{"formula": "CuNaSe", "sg": "P4/nmm", "case": "-1.2% uniaxial deformation along [110]", "xc": "RPBE", "remark": "without LO-TO splitting", "highest phonon wavenumber at q = 0 (without LO–TO splitting) [1/cm]": 187}
{"formula": "AlGa2P3", "sg": "I-4m2", "case": "(001) in-plane biaxial strain of -0.8%", "xc": "PBE", "remark": "without LO-TO splitting", "highest phonon wavenumber at q = 0 (without LO–TO splitting) [1/cm]": 441}
{"formula": "SiGe", "sg": "R-3m", "measured": "Si0.5Ge0.5 (diamond-type random alloy, Fd-3m): highest zone-centre phonon 490 cm⁻¹ (film, 300 K, Raman scattering)", "xc": "PET-OMat-S (machine-learned potential)", "remark": "without LO-TO splitting", "highest phonon wavenumber at q = 0 (without LO–TO splitting) [1/cm]": 472}
{"formula": "ScInN2", "sg": "P3m1", "xc": "PBEsol", "remark": "without LO-TO splitting", "highest phonon wavenumber at q = 0 (without LO–TO splitting) [1/cm]": 561}
{"formula": "Th2SbN2", "sg": "I4/mmm", "xc": "CHGNet 0.3.0 (machine-learned potential)", "remark": "without LO-TO splitting", "highest phonon wavenumber at q = 0 (without LO–TO splitting) [1/cm]": 471}
{"formula": "Ni2PtPd", "sg": "R-3m", "xc": "PET-OMat-S (machine-learned potential)", "remark": "without LO-TO splitting", "highest phonon wavenumber at q = 0 (without LO–TO splitting) [1/cm]": 250}
{"formula": "cubic Laves phase LaAl2", "sg": "Fd-3m", "case": "at 3 GPa", "xc": "PBEsol", "remark": "without LO-TO splitting", "highest phonon wavenumber at q = 0 (without LO–TO splitting) [1/cm]": 351}
{"formula": "CrTaC2", "sg": "P-6m2", "xc": "MACE-MPA-0 (machine-learned potential)", "remark": "without LO-TO splitting", "highest phonon wavenumber at q = 0 (without LO–TO splitting) [1/cm]": 677}
{"formula": "CuBr-IV", "case": "(001) in-plane biaxial strain of +1.5%", "measured": "unstrained CuBr (F-43m): highest zone-centre phonon 138 cm⁻¹ (single crystal, 80 K, Raman)", "xc": "PBE+D3(BJ)", "remark": "doubtful: the cell may not be fully relaxed; without LO-TO splitting", "highest phonon wavenumber at q = 0 (without LO–TO splitting) [1/cm]": 167}
{"formula": "NaLaTi2O6", "sg": "I-42m", "xc": "SevenNet-0 (machine-learned potential)", "remark": "without LO-TO splitting", "highest phonon wavenumber at q = 0 (without LO–TO splitting) [1/cm]": 779}
{"formula": "Al2NP", "sg": "P3m1", "case": "(0001) in-plane biaxial strain of -2%", "xc": "PBEsol", "remark": "without LO-TO splitting", "highest phonon wavenumber at q = 0 (without LO–TO splitting) [1/cm]": 647}
{"formula": "GaInN2", "sg": "P3m1", "xc": "WC", "remark": "without LO-TO splitting", "highest phonon wavenumber at q = 0 (without LO–TO splitting) [1/cm]": 644}
{"formula": "MoTe2", "case": "nanosheet", "xc": "PET-OMat-S (machine-learned potential)", "remark": "without LO-TO splitting", "highest phonon wavenumber at q = 0 (without LO–TO splitting) [1/cm]": 291}
{"formula": "SnGeO4", "sg": "Cmmm", "xc": "PBE", "remark": "without LO-TO splitting", "highest phonon wavenumber at q = 0 (without LO–TO splitting) [1/cm]": 744}
{"formula": "Rb2SiF6", "sg": "Fm-3m", "measured": "highest zone-centre phonon 732 cm⁻¹ (powder, infrared absorption in Nujol mull)", "xc": "PBEsol", "remark": "without LO-TO splitting", "highest phonon wavenumber at q = 0 (without LO–TO splitting) [1/cm]": 718}
{"formula": "RuIrGeSi", "sg": "P4mm", "xc": "MACE-MPA-0 (machine-learned potential)", "remark": "without LO-TO splitting", "highest phonon wavenumber at q = 0 (without LO–TO splitting) [1/cm]": 351}